Computed values

Experimentally, O3PbSn (Fd-3m) has a volume of 15.39 Å³/atom (diffraction).
Task: estimate the MACE-MPA-0 (machine-learned potential) result for O3PbSn (C2/m).
Answer: cell volume per atom 15.1 Å3/atom

Task: estimate the MACE-MPA-0+D3(BJ) (machine-learned potential) result for O4TiZr (C2/m) (uniaxial [010] strain of +2.4%, laterally clamped).
Answer: energy difference ΔE with respect to the unstrained lattice 5.907 meV/atom and tension-positive uniaxial stress 5.665 GPa

Q: What does PBEsol give for Al2CoCu (P-6m2)?
A: The magnetization M is 0.00 Bohr magnetons per atom.

Task: estimate the PET-OMAD-S (machine-learned potential) result for O6TeW (P4mm).
Answer: cell volume per atom 14.3 Å3/atom